Computed values

[PBE] Li₃LaPSb [P3m1, trigonal] (remark: doubtful): average electronic part of the relative permittivity = 13.50, isotropically averaged refractive index n(λ → ∞) = 3.675
[PBEsol+D3(BJ)] ordered Ga₀.₅Al₀.₅P [P3m1, trigonal], at 0.5 GPa: average electronic part of the relative permittivity = 9.437
[PBEsol] Rb₂PdBr₄ (rubidium tetrabromopalladate) [P4/mmm, tetragonal], on the lattice of K2PdBr4 (remark: doubtful): average electronic part of the relative permittivity = 3.305, isotropically averaged refractive index n(λ → ∞) = 1.818
[r2SCAN] willemite-II silicon nitride, -1.5% biaxial strain in the (111) plane: average electronic part of the relative permittivity = 4.380; vs experiment: unstrained Si3N4 (amorphous): electronic permittivity 3.8
[PBEsol] ordered Sb₂Se₀.₅S₂.₅ [P2₁/m, monoclinic] (remark: doubtful): average electronic part of the relative permittivity = 15.61, isotropically averaged refractive index n(λ → ∞) = 3.951
[LDA] cubic STO: average electronic part of the relative permittivity = 6.354, isotropically averaged refractive index n(λ → ∞) = 2.521, extraordinary minus ordinary refractive index = 0.000; vs experiment: electronic permittivity 5.1 (cubic perovskite, single crystal, ellipsometry), refractive index 2.402 (at 600 nm, minimum deviation in a prism); SrTiO3 (phase not stated): size of the birefringence 0.001 (single crystal, 99% 18O-substituted, ferroelectric, approximate low-temperature maximum, zero field, rotating analyzer)
[PBEsol] AgAlAs₂P₂ [C2, monoclinic], at 1 GPa (remark: doubtful): average electronic part of the relative permittivity = 15.52, isotropically averaged refractive index n(λ → ∞) = 3.939
[PBE] TiNiSi [F4̄3m, cubic], +1.6% uniaxial strain along [111], other dimensions held (remark: doubtful): average electronic part of the relative permittivity = 21.88, isotropically averaged refractive index n(λ → ∞) = 4.678
[PBE+D3(BJ)] ordered In₀.₅Ga₀.₅S [P6̄m2, hexagonal], +3% uniaxial strain along [0001], other dimensions held (remark: doubtful): average electronic part of the relative permittivity = 6.453, isotropically averaged refractive index n(λ → ∞) = 2.540
[PBE] 2H-aluminum nitride, +1% uniaxial strain along [1-100]: average electronic part of the relative permittivity = 4.484; vs experiment: unstrained AlN (P63mc): electronic permittivity 4.6
[PBEsol] hexagonal gallium phosphide, +2.4% uniaxial strain along [11-20], other dimensions held (remark: doubtful): average electronic part of the relative permittivity = 10.56, isotropically averaged refractive index n(λ → ∞) = 3.250; vs experiment: unstrained GaP (F-43m): refractive index 3.3 (at 650 nm); unstrained GaP (zincblende, F-43m): electronic permittivity 9 (298 K)
[PBE] tetragonal zirconium oxysulfide, -1% biaxial strain in the (001) plane (remark: doubtful): average electronic part of the relative permittivity = 10.29, isotropically averaged refractive index n(λ → ∞) = 3.208